Calculated properties

* rhombohedral ordered NaI0.5Cl0.5 (space group R-3m, No. 166): r2SCAN+rVV10 ΔH_f -1.77 eV/atom
* cubic Cl2Hg3Te2 (space group I2_13, No. 199): r2SCAN+rVV10 shifted to the HSE06 gap refractive index n (λ → ∞) 2.63, high-frequency dielectric constant 6.91, n(589 nm) 2.88, ν_d 7.5, absorption threshold for vertical transitions at α = 1 μm⁻¹ 2.94 eV, theoretical optical absorption onset relative to E_g 0.16 eV [expt.: refractive index 2.68 (at 700 nm, measured dispersion)]